1. cubic VRuCoGa (F$\bar{4}$3m): MS-B86bl net spin moment 0.25 μB/atom; vs experiment: VRuCoGa (alloy, Pm-3m): saturation moment per atom = 0.21 μB (5 K, VSM magnetisation isotherm up to 40 kOe)
2. Ba2CaRuO6 (Fm-3m): PBEsol (remark: not the ground state) net spin moment 0.19 μB/atom
3. orthorhombic plutonium(III) iodide (PuI$_3$) (Cmcm), freestanding sheet, 2L: MVS net spin moment 1.25 μB/atom
4. hexagonal Co$_3$Ru$_3$Ge$_2$Si (P$\bar{6}$2m): WC net spin moment 0.62 μB/atom
5. hexagonal Fe$_6$SiGe$_2$ (P$\bar{6}$2m): PBEsol net spin moment 1.32 μB/atom
6. orthorhombic K$_2$Pd$_2$CoS$_4$(110) slab (Fmmm), 10.5 Å thick film: LDA net spin moment 0.22 μB/atom
7. tetragonal FeRh$_3$Al$_2$ (P4/mmm): PBEsol net spin moment 0.68 μB/atom
8. tetragonal Cu$_4$MnSe$_4$ (I$\bar{4}$2m): LDA net spin moment 0.34 μB/atom
9. orthorhombic uranium(V,VI) oxide (U$_3$O$_8$) (Cmmm), (100) face, 10.4 Å thick film: HSE12 net spin moment 0.18 μB/atom
10. tetragonal Fe$_2$Ni$_3$Cu(110) slab (P4/mmm), 3.5 Å thick film: PBEsol net spin moment 1.28 μB/atom
11. tetragonal Ca$_2$FeO$_3$Br (P4/nmm): BEEF-vdW (remark: not the ground state) net spin moment 0.62 μB/atom
12. orthorhombic Cs$_2$Rh$_2$NiS$_4$(110) slab (Fmmm), 5.1 Å thick film: r2SCAN net spin moment 0.22 μB/atom
13. FePt4Pd (P4/mmm), (110) surface, 5.8 Å film: HSE06 net spin moment 0.79 μB/atom
14. Cu3GeO4, (010) film, about 11 Å thick (on the ordered crystal's own axes): r2SCAN net spin moment 0.12 μB/atom
15. orthorhombic ScCoH$_3$(100) slab (Cmcm), 5.2 Å thick film: r2SCAN net spin moment 0.31 μB/atom
16. trigonal CdMn$_2$Br$_6$ (P$\bar{3}$1m): LAK net spin moment 1.11 μB/atom
17. V6AlSn (Pm-3): PBEsol net spin moment 0.16 μB/atom
18. tetragonal Zr$_4$FeCu$_3$ (P4/mmm): PBEsol net spin moment 0.06 μB/atom
19. tetragonal Fe$_2$RhAu(100) slab (I4/mmm), 5.7 Å thick film: AM05 net spin moment 1.75 μB/atom
20. tetragonal RhPd$_3$(100) slab (I4/mmm), 7.7 Å thick film: HSE06 net spin moment 0.72 μB/atom
21. rhombohedral MgCoO$_3$(0001) slab (R$\bar{3}$), 4.5 Å thick film: PBEsol net spin moment 0.20 μB/atom
22. Co$_2$PtNi$_2$, (10$\bar{1}$1)-oriented film, ≈9-Å-thick layer, indices in the ordered crystal's lattice basis: LDA net spin moment 1.02 μB/atom
23. monoclinic YMn3Al2Ga2O12 (C2/m): vdW-DF-cx+U (remark: not the ground state) net spin moment 0.60 μB/atom
24. CaIrP, (100)-oriented film, roughly 8 angstroms thick, using the ordered phase's crystallographic axes, outermost calcium atoms replaced by strontium: HSE06 net spin moment 0.00 μB/atom